Simulation summary

compound, space group, case, method, remark, result, measured
(11-20)-oriented SnGeSeTe surface, R3m, 8.5 Å slab, HSE06@PBE, -, calculated band-gap energy 1.16 eV, -
indium gallium zinc oxide, R3m, "neutral missing oxygen atom (next to 1 Ga), biaxial ε∥ = +0.8%, (0001) plane in the ordered lattice's basis, cell size 28 atoms", PBE0@PBE, -, calculated largest gap near EF 1.664 eV; calculated energy gap between occupied and unoccupied states 1.447 eV, "undoped InGaZnO4 (R-3m): band gap = 3.27 eV (powder, optical gap)"
(010)-oriented lutetium sesquiselenide surface, Immm, 8.3 Å slab, PBE0@PBE, -, CBM depth below vacuum 3.20 eV, -
beta-V2O5, P21/m, "sheet, 2 layers", PBE+D3(BJ), -, ionization energy 8.79 eV, -
Janus PtSSe, P3m1, -, DFT (LDA), doubtful: it includes the strain energy of another functional's geometry, enthalpy of formation -0.46 eV per atom, -
Bi2Sb2SeTe5, Pm, -, PET-OMat-S+D3(BJ) (machine-learned potential), -, Hill shear modulus 18.02 GPa; aggregate Young's modulus Y (VRH) 46.53 GPa, -
BiSbSeTe2, -, "arsenic atom occupying a tellurium lattice site (site 2 of 4) in a sheet, on 1 of 8 sublattice sites", DFT (PBE), -, maximum site-projected spin moment 0.105 μ_B, -
WCrGe2Si2, Amm2, -, DFT (PBEsol), -, average DOS within approximately ±0.4 eV of the Fermi level 0.254 states/eV per atom, -
B1 zirconium(III) nitride, -, "neutral missing zirconium atom, Zr-rich limit, 32-atom supercell", DFT (PBE), doubtful: it includes the strain energy of another functional's geometry, defect formation enthalpy ΔHf 2.88 eV, -
BiSbI6, P312, -, PBE+D3(BJ), -, enthalpy of formation -0.74 eV per atom, -
antiperovskite Na3OCl, -, -, PW91, -, calculated largest gap near EF 2.237 eV; calculated energy gap between occupied and unoccupied states 2.237 eV, -
fluorite-type platinum dialuminide, Fm-3m, -, PW91, -, average DOS within approximately ±0.4 eV of the Fermi level 0.390 states/eV per atom, -
scandium orthoaluminate, R3c, -, r²SCAN+rVV10, -, isotropic aggregate VP 9.169 km s⁻¹; transverse wave speed cT in a polycrystalline solid 5.196 km s⁻¹; elastic Debye temperature θD 806.9 K, "ScAlO3 (Pnma): longitudinal speed of sound = 9.25 km/s (polycrystal, bulk density 4.15 g/cm3); ScAlO3 (perovskite, Pnma): transverse speed of sound = 5.72 km/s (isotropic aggregate value)"
cubic Na3SbSe4, I-43m, "(001) surface, 11.1 Å film", DFT (PBE), -, ionization energy 5.72 eV, -
Be2ZnCdO4, Pm, -, DFT (LDA), doubtful, directionally averaged hole effective mass (harmonic mean) 1.002 m0, -
(100)-oriented TaMo surface, Cmmm, 8.0 Å slab, DFT (PBEsol), -, average DOS within approximately ±0.2 eV of the Fermi level 1.113 states/eV per atom, -
CdI2-type stannic selenide, -, "2D slab, layer count 1", DFT (r2SCAN), -, ionization energy 6.29 eV, -
(110)-oriented fcc cobalt metal surface, -, 6.2 Å slab, r²SCAN+rVV10, -, total magnetic moment per atom 1.87 Bohr magnetons per atom, -
FeCo3, C2/c, -, DFT (PBEsol), -, shortest interatomic distance d_min 2.433 Å, -
(110)-oriented RbKBrI surface, P4/mmm, 3.5 Å slab, DFT (PBE), -, calculated band-gap energy 3.91 eV, -
ReMoW2S8, -, "neutral S vacancy (next to 1 Mo, 1 Re and 1 W) in a sheet, 36-atom cell", DFT (PBEsol), -, workfunction 4.26 eV, -
(100)-oriented Mn2RuGe surface, Ama2, 6.1 Å slab, RPBE, -, total magnetic moment per atom 1.42 Bohr magnetons per atom, -
(111)-oriented elemental tantalum surface, Im-3m, 10.4 Å slab, PET-OMat-S (machine-learned potential), -, surface energy σ 2.55 J/m², Ta (Im-3m): mean surface energy = 2.5 J/m² (solid at melting point)
CdZnMoWO8, P2, -, DFT (PBE), doubtful: it includes the strain energy of another functional's geometry, mixing energy relative to CdZnW2O8 and CdZnMo2O8 in the P2 structure 3.257 meV/atom, -